Computed values

formula; space group; system; experimental value; method; remark; result
C₁₄H₁₀N₄O₄; #2; -1.6% uniaxial strain along [100]; unstrained C14H10N4O4 (P-1): volume = 10.53 Å³/atom (298 K, diffraction); HSE06+D3(BJ); -; volume 10.5 Å³ per atom
Al2 Cd1 Mg2 S6; #12; -; -; GGA-PBEsol; -; theoretical band gap 1.69 eV
La2 Mg1 O6 Ta1; #148; -; -; r²SCAN; -; "lattice constant a 5.760 Å; lattice constant c 13.25 Å; density 7.579 g/cm³; mean distance to the nearest neighbour 2.113 Å; shortest distance from La to its first shell of neighbours 2.425 Å; longest distance from La to its first shell of neighbours 2.425 Å"
As6 Mo1 Nb2; #21; -; -; r2SCAN+rVV10; -; density of states within about 0.2 eV of the Fermi level 0.445 states/eV per atom
As1 P1 S4 Te2; #1; -; -; RPA@r2SCAN; doubtful: it includes the strain energy of another functional's geometry; formation energy -0.12 eV per atom
Cu1 Hf1 Ru2; #123; at 12 GPa; -; LDA; -; volume 13.4 Å³ per atom
Mg2 Pb1 Se2 Te1; #36; -; -; HSE; -; theoretical band gap 2.33 eV
As1 Hg1 Sb1; #129; -; -; WC; -; theoretical band gap 0.00 eV